We ran HSE on MgHfN2 (I41/amd) and found that its computed direct band gap is 1.78 eV and its computed electronic band gap E$_g$ with SOC included is 1.72 eV.

We ran r2SCAN+D4 on S$_3$Sb$_4$Te$_3$(10$\bar{1}$7) (R3m) (remark: perhaps lowered by a distortion) and found that its γ$_{surf}$ is 0.34 J/m2.

When Ca$_3$Ga$_2$O$_6$ (I4/mmm) is calculated with r2SCAN with the gap of HSE06, with independent particles, the k$_{film}$(193 nm) is 0.23 and the film n at 193 nm is 2.21.

We ran r2SCAN+rVV10 on Ge$_2$MoO$_5$ (P2$_1$/c) and found that its atomic volume is 15.7 Å^3/atom.

We ran r2SCAN+rVV10 on Cu$_2$RbSe$_4$Ta (Ama2) and found that its computed direct band gap is 1.94 eV.

Experiment gives HgMg (Pm-3m) a formation enthalpy of -56.3 kJ/mol for HgMg (298 K, Knudsen effusion mass spectrometry). When CsCl-type HgMg is calculated with r²SCAN, the heat of formation is -0.23 eV per atom.

We ran r²SCAN on NbSi$_2$Zr$_2$(221) (P4/mbm) and found that its γ$_{surf}$ is 2.29 J/m2.

When BeCd$_2$Te$_3$(33$\bar{1}$) (Cc) is calculated with r2SCAN+rVV10, the γ$_{surf}$ is 0.42 J/m2.

When Hf$_4$N$_4$Ti (I4/m) is calculated with r²SCAN, the computed band-gap energy is 0.00 eV.

When Mg$_3$STe$_2$ (Cc) is calculated with HSE, the computed band-gap energy is 3.21 eV.

Experimentally, NiSnZr (F-43m) has a band gap of 0.46 eV (activation of high-temperature resistivity). We ran r2SCAN+rVV10 on half-Heusler NiSnZr (F$\bar{4}$3m) and found that its computed band-gap energy is 0.62 eV.

When HgLiO$_4$P (P$\bar{4}$2$_1$m) is calculated with r²SCAN, the shear modulus μ is 30 GPa and the Young's modulus (Y) is 80 GPa.